Calculated properties

## M-type GdTaO4 in C2/c, Cr substituting for Ta, 1 in 4
PBE0 results
remark: doubtful
calculated largest energy gap near the Fermi level: 3.277 eV

## InSc2N3 in #15, neutral missing Sc atom (V_Sc) (site 1 of 2), periodic cell with 36 atoms
HSE06 results
calculated largest energy gap near the Fermi level: 2.020 eV
calculated occupied-unoccupied gap: 0.000 eV
total spin moment per cell: 3 μB
max. atomic spin moment ms: 0.409 μB

## chalcopyrite-type SnZnP2, Ag substitutional on Sn (Ag_Sn), 1/8 substitution
PBEsol results
calculated largest energy gap near the Fermi level: 0.546 eV
calculated occupied-unoccupied gap: 0.000 eV
experiment: undoped SnZnP2 (I-42d): band gap = 1.66 eV

## IrNiKCl6 in #149
HSE06 results
calculated largest energy gap near the Fermi level: 3.634 eV
calculated occupied-unoccupied gap: 3.634 eV
max. atomic spin moment ms: 1.643 μB

## ordered Ga0.5Al0.5P0.25As0.75 in #42
HSE06 results
calculated largest energy gap near the Fermi level: 2.003 eV
calculated occupied-unoccupied gap: 2.003 eV

## Cs4HF3 in #221, neutral missing H atom (V_H), periodic cell with 32 atoms
DD-PBE0 results
calculated largest energy gap near the Fermi level: 2.862 eV
calculated occupied-unoccupied gap: 2.316 eV
total spin moment per cell: 1 μB
max. atomic spin moment ms: 0.024 μB

## B-type Sc2O3 in #12, Cd substitutional on Sc (Cd_Sc) (site 2 of 3), 1/18 substitution
DD-PBE0 results
calculated largest energy gap near the Fermi level: 4.360 eV
calculated occupied-unoccupied gap: 0.799 eV
total spin moment per cell: 1 μB
max. atomic spin moment ms: 0.311 μB
experiment: undoped Sc2O3 (cubic, Ia-3): band gap = 6.0 eV

## ThOI2 in #160, neutral missing O atom (V_O), periodic cell with 28 atoms
HSE06+D3(BJ) results
calculated largest energy gap near the Fermi level: 1.666 eV
calculated occupied-unoccupied gap: 1.012 eV

## NaIBr2 in #194, Te substitutional on Br (Te_Br), 1/16 substitution
r²SCANh results
calculated largest energy gap near the Fermi level: 1.129 eV
calculated occupied-unoccupied gap: 0.000 eV
total spin moment per cell: 1 μB
max. atomic spin moment ms: 0.434 μB

## ordered ZnS0.5Se0.25Te0.25 in #115, As substitutional on S (As_S), 1/8 substitution
HSE06 results
calculated largest energy gap near the Fermi level: 1.835 eV
calculated occupied-unoccupied gap: 0.000 eV

## Sn2Pb3SeTe4 in #8
HSE06@PBE results
calculated largest energy gap near the Fermi level: 0.541 eV
calculated occupied-unoccupied gap: 0.541 eV

## Al4Ga2AsSb5 in #5, Te substitutional on Sb (Te_Sb) (site 2 of 5), 1/15 substitution
r²SCAN results
calculated largest energy gap near the Fermi level: 0.704 eV
calculated occupied-unoccupied gap: 0.000 eV

## HfSi2C3 in #156
PBEsol results
calculated largest energy gap near the Fermi level: 0.884 eV
calculated occupied-unoccupied gap: 0.884 eV

## BiKSe2 in #160, neutral missing Bi atom (V_Bi), periodic cell with 28 atoms
vdW-DF2 results
calculated largest energy gap near the Fermi level: 1.359 eV
calculated occupied-unoccupied gap: 0.000 eV
experiment: undoped BiKSe2 (R-3m): band gap = 1.09 eV (powder, diffuse reflectance)

## CsMgI3 in P63/mmc, Te substituting for I, 1 in 18
M06-SX results
calculated largest energy gap near the Fermi level: 2.521 eV
calculated occupied-unoccupied gap: 1.517 eV
total spin moment per cell: 1 μB
max. atomic spin moment ms: 0.577 μB
experiment: undoped CsMgI3 (CsNiCl3 type, P63/mmc): band gap = 4.8 eV (approximate value)

## AlBiB2O6 in #5
PBEsol results
calculated largest energy gap near the Fermi level: 4.124 eV
calculated occupied-unoccupied gap: 4.124 eV